First-principles data

Compound, Symmetry, System, Method, Atomic volume [Å³ per atom], experiment
PtB, P63/mmc, -, r2SCAN+rVV10, 11, volume 9.91 Å³/atom (diffraction)
orthorhombic HfZrSr₂O₆, Amm2, P = 4 GPa, PET-MAD-S 1.6 (machine-learned potential), 14, -
tetragonal V₃Sr₂KO₁₀, P4/mmm, -, PBE+U, 13, -
monoclinic PtWS₂Se₂, P2/m, -, rVV10, 21, -
Nb2W2S3Se5, P3m1, -, PBE+D3(BJ), 20, -
SnFe3Mn4O12, Im-3, -, PBE+U, 11, -
hexagonal Al₂BN₃, P6₃mc, P = 8 GPa, GGA-PBEsol, 9, -
orthorhombic AlGa₂In₃Sb₆, C222, -, GGA-PBEsol, 32, -
tetragonal Ag₂Ta, I4/mmm, P = 9 GPa, PET-OMat-S (machine-learned potential), 17, -
triclinic Ta₄O₅S₅, P1̄, -, GGA-PBEsol, 23, -
tetragonal WAs, I4₁md, -, LDA, 16, -
monoclinic SnSi₂CGe₂, Cm, biaxially strained by -1.2% in the (001) plane, GGA-PBE, 19, -
tetragonal ScBSe₃, I4̄m2, biaxially strained by +3% in the (001) plane, PET-MAD-S 1.6 (machine-learned potential), 22, -
rhombohedral InB₆P₂Sb₅, R3m, -, LDA, 18, -
rhombohedral NbTaLi₂O₆, R3, biaxially strained by -0.75% in the (0001) plane, GGA-PBE, 11, -
hexagonal GaLaGe, P6̄m2, -, GGA-PBE, 24, -
orthorhombic TiSiO₄ (titanium orthosilicate), Pmma, -, rigid-ion Morse (force field), 20, -
tetragonal SnPbCs₂Cl₆, P4/mmm, -, GGA-PBEsol, 35, -
monoclinic Zn₃Pt₃Ge₂, Pm, biaxially strained by -2.4% in the (001) plane, GGA-PBEsol, 15, -
orthorhombic Sn₂La, Cmmm, -, PBE+D3(BJ), 29, -
beta-LiPb, Pm-3m, -, GGA-PBE, 23, volume 21.84 Å³/atom (diffraction)
trigonal MgPbLi₂AsPO₈, P3, -, GGA-PBE, 12, -
MnTe, P63/mmc, +3.6% biaxial strain in the (0001) plane, GGA-PBEsol, 22, unstrained MnTe (Fm-3m): volume 26.73 Å³/atom (diffraction)
Hg2SSe, P3m1, -2.4% biaxial strain in the (0001) plane, MACE-MPA-0 (machine-learned potential), 28, -